compound, symmetry, case, functional, remark, atomic volume [Å³/atom], experiment
Fe-Pd-Ni compound Fe6PdNi, P4/mmm, -3% equibiaxial strain in (001), EAM (force field), doubtful: it relaxed to a cell whose proportions differ from the given one's by over 8%, 11.8, -
yttrium scandium indium nitride (YSc2In2N5), R3m, "25% unlike-species pairs, R3m ordering", PET-OMat-S (machine-learned potential), -, 12.7, -
yttrium gallium aluminum nitride (YGaAlN3), Imm2, -, MACE-MPA-0 (machine-learned potential), -, 11.2, -
hafnium zirconium oxide (HfZr2O6), C2, -, PBE, -, 25.3, -
tantalum cobalt phosphide (Ta5Co4P4), I4/m, -, PBE, -, 13.3, -
AlB2-type HfB2, P6/mmm, -, r2SCAN, -, 9.9, volume = 9.90 Å³/atom (diffraction)
Bi4P3Cl3, Cm, -, PBE, -, 29.1, -
Ta-W-Mo compound TaW2Mo2, C2/m, -0.8% equibiaxial strain in (001), PBEsol, -, 15.8, -
BaSrAl7Ge, P4mm, -, PBE, -, 23.0, -
GeSSe, P3m1, -, RPBE+D3, -, 22.0, -
ordered In0.5Al0.5P, Pmn2_1, -, PBEsol, -, 22.7, -
ordered In0.5Al0.5N, P3m1, uniaxially strained by +0.5% along [0001], PBE, -, 13.4, -
ordered Sn0.5Ge0.5O, I4mm, -, vdW-DF-C09, -, 15.9, -
tin silicide (SnSi11), P-4m2, +3% equibiaxial strain in (001), r2SCAN, -, 21.9, -
MgCdSSe, Pmm2, -, r2SCAN, -, 25.7, -
magnesium chromium oxide (MgCr2O4), Cmc2_1, uniaxially strained by +0.5% along [001], rigid-ion Morse (force field), -, 9.6, unstrained MgCr2O4 (Fd-3m): volume = 10.33 Å³/atom (diffraction)